Simulation summary

When the (110) intermetallic Co₂Ni₃ surface (I4/mmm) (5.2 Å film) is calculated with HSEsol (remark: doubtful: the run may have ended in a false, metastable or unconverged electronic or spin state), the vacuum work function is 4.50 eV.

We ran PBEsol on the (101) face of niobium gallium antimonide (Nb₄GaSb₂) (I4/mcm) (11.2 Å film) and found that its vacuum work function is 4.07 eV.

When the (010) intermetallic MgPdGa surface (Pnma) (4.2 Å film) is calculated with GAM, the vacuum work function is 3.94 eV.

When a La dopant on a Np site (La_Np) in intermetallic NpCo₂ (Fd3̄m) (12.5% La) is calculated with PBEsol, the spin polarisation of the electronic states near the Fermi level is 49.02 %.

We ran r2SCAN+rVV10 on ordered Al₁.₅Ga₀.₅Te₅ (Cm) and found that its cell volume per atom is 32.8 Å³/atom.

When AgCu₃Br₂Cl₆ (Cm) is calculated with SevenNet-0 (machine-learned potential) (remark: doubtful: it includes the strain energy of another functional's geometry), the Ag₂BrCl₃–Cu₂BrCl₃ mixing energy (Pm endmembers as reference) is -3.147 meV atom⁻¹.

When Lu substituting for Mo (site 1 of 2) in MoN (P63/mmc) (25% Lu) is calculated with r²SCAN, the length of lattice vector a is 2.900 angstrom, the lattice constant c is 11.64 angstrom, the average distance from the dopant site to its 6 nearest neighbors is 2.381 angstrom and the lattice volume change on a per-atom basis is 6.123 %.

We ran r²SCAN on the (001) face of barium copper sulfide (BaCu₂S₂) (Pnma) (15.3 Å film) and found that its electron affinity (EA) is 2.02 eV.

We ran SevenNet-0 (machine-learned potential) on the (110) surface of Y2CuGa (Fm-3m) (12.3 Å film) and found that its surface energy per unit area is 0.81 J/m^2.

We ran r²SCAN on a vanadium dopant on a Nb site (site 1 of 2) in Nb₂HfSi₂C₅ (Cm) (1 in 6) and found that its length of lattice vector a is 5.666 angstrom, its lattice constant b is 3.272 angstrom, its lattice constant c is 13.95 angstrom, its average distance from the dopant site to its 4 nearest neighbors is 1.974 angstrom and its lattice volume change on a per-atom basis is -1.631 %.

We ran GW (G₀W₀@r2SCAN) on a Ru dopant on a Ga site (Ru_Ga) in 3R-GaCuO₂ (14.3% Ru) and found that its theoretical largest energy gap near the Fermi level is 1.495 eV and its theoretical HOMO-LUMO gap is 1.495 eV. Experimentally, undoped GaCuO2 (R-3m) has a band gap of 2.55 eV (powder, optical absorption).

We ran mBEEF on an In dopant on a Mg site (In_Mg) (10-fold site) in intermetallic Mg₄PtSn (R3̄m) (2.08% In) (remark: doubtful: the k-mesh, or the interpolation on it, may be too coarse) and found that its density of states within about 0.4 eV of the Fermi energy is 0.380 states/eV per atom.

When zirconium carbide (Zr₃C) (R3̄m) is calculated with LDA, the density of states within about 0.2 eV of the Fermi energy is 1.107 states/eV per atom and the average vF is 2.673 10⁵ m/s.

When Cs3MgH5 (I4/mcm) is calculated with r²SCAN, the theoretical largest energy gap near the Fermi level is 2.839 eV and the theoretical HOMO-LUMO gap is 2.839 eV.

When lanthanum aluminum selenide (La₂Al₂Se) (R3̄m) is calculated with SevenNet-0 (machine-learned potential), the single-crystal elastic constant C44 is 32.13 GPa, the Poisson's ratio (Hill) is 0.334, the longitudinal sound velocity vl (polycrystalline) is 4.549 km/s, the aggregate shear-wave velocity VS is 2.269 km/s and the ΘD (elastic) is 252.3 K.

When the (100) face of barium thorium sulfide (Ba₂ThS₆) (P4₂/nmc) (10.9 Å film) is calculated with HSE06, the surface energy per unit area is 0.45 J/m^2.

We ran HSE06 on the (101) face of vanadium selenide (V₅Se₄) (I4/m) (12.3 Å film) (remark: doubtful: the cells may differ in a second way, such as a distortion that only some of them made, so their differences needn't come from the stated change) and found that its density of states within about 0.2 eV of the Fermi energy is 0.277 states/eV per atom.

When Ga₄Ba₂PSe₇ (C222) (close pair) is calculated with r2SCAN+D3(BJ)-ATM (remark: doubtful: it includes the strain energy of another functional's geometry), the defect–defect interaction energy (negative if attractive) is 0.006 eV.

We ran SG4 on the (110) intermetallic Y₃PdZn₂ surface (P4/mmm) (5.0 Å film) (remark: doubtful: it includes the strain energy of another functional's geometry) and found that its surface energy per unit area is 1.25 J/m^2.

When SrCoO6At (P312) is calculated with OFR2, the hole conductivity effective mass (directional harmonic mean) is 3.912 m_0.

When intermetallic Sc₅RhAg₄ (P4/mmm) is calculated with MACE-MPA-0 (machine-learned potential), the single-crystal elastic constant C44 is 39.35 GPa, the Poisson's ratio (Hill) is 0.318, the longitudinal sound velocity vl (polycrystalline) is 4.274 km/s, the aggregate shear-wave velocity VS is 2.208 km/s and the ΘD (elastic) is 272.8 K.

We ran vdW-DF-C09 on the (100) intermetallic Ag₄Cu surface (I4/m) (9.5 Å film) and found that its vacuum work function is 4.06 eV.

When ordered AlP₀.₅As₀.₅ (Pca2₁) is calculated with PBEsol, the me* is 0.12 m_0.

When an Au dopant on an Ag site (Au_Ag) (site 1 of 4) in intermetallic Ag₅Al₇ (Pm) (1 in 10) is calculated with r²SCAN, the substitution energy is -0.61 eV.

We ran vdW-DF on a neutral Ni vacancy (V_Ni) in intermetallic MgScNi₄ (F4̄3m) (24-atom cell, from the pure elements) (remark: doubtful: it includes the strain energy of another functional's geometry) and found that its formation energy is 1.57 eV.

When lithium radium tin selenide (Li₂RaSnSe₄) (I4̄2m) is calculated with PET-MAD-S 1.6 (machine-learned potential), the single-crystal elastic constant C44 is 15.25 GPa, the Poisson's ratio (Hill) is 0.328, the longitudinal sound velocity vl (polycrystalline) is 3.392 km/s, the aggregate shear-wave velocity VS is 1.717 km/s and the ΘD (elastic) is 186.9 K.

When the (010) surface of InAl2Sb3 (Imm2) (13.3 Å film) is calculated with PET-OMat-S (machine-learned potential), the surface energy per unit area is 0.52 J/m^2.

When InLaMgSiO₆ (I4̄) is calculated with HSE06, the theoretical band-gap energy is 3.31 eV.

When the (100) surface of Zr2TiO6 (P42/mnm) (4.8 Å film) is calculated with r2SCAN+D3(BJ)-ATM, the ionization potential (IP) is 8.02 eV.

We ran PBEsol on a Fe dopant on a Nb site (Fe_Nb) (7-fold site) in niobium selenide (Nb₅Se₄) (I4/m) (1 in 15) and found that its density of states within about 0.4 eV of the Fermi energy is 0.553 states/eV per atom, its spin polarisation of the electronic states near the Fermi level is -12.23 %, its net spin magnetic moment per cell is 2.76 μ_B and its largest local spin magnetic moment μ_spin is 2.504 μ_B.

We ran r2SCAN+D3(BJ) on an Y dopant on a Sr site (Y_Sr) in strontium oxide (SrO₂) (Cmcm) (1 in 12) and found that its substitution energy is -1.90 eV.

We ran PET-OMat-S (machine-learned potential) on Se substituting for Bi in Rb2KAu3Bi2 (R-3m) (1 in 8) and found that its substitution energy is -0.85 eV.